r²SCAN+U, at 300 K with vibrations predicts that alpha-cobalt(II) sulfate has a finite-temperature volume V at room temperature (r²SCAN+U, vibrations included) of 11.31 Å³ per atom. As measured, CoSO4 (Pnma) has a volume of 11.45 Å³/atom (diffraction).
r²SCAN+U, at 300 K with vibrations predicts that SrCa₃Mn₈O₁₆ (space group Pm) has a finite-temperature volume V at room temperature (r²SCAN+U, vibrations included) of 11.20 Å³ per atom.
r²SCAN+U, at 300 K with vibrations gives CoAs₂O₄ (space group P4₂/mbc) a finite-temperature volume V at room temperature (r²SCAN+U, vibrations included) of 14.37 Å³ per atom.
r²SCAN+U, at 300 K with vibrations gives CrBO3 (space group Pnma) a finite-temperature volume V at room temperature (r²SCAN+U, vibrations included) of 9.04 Å³ per atom. Measurements on CrBO3 (R-3c) find a volume of 8.59 Å³/atom (diffraction).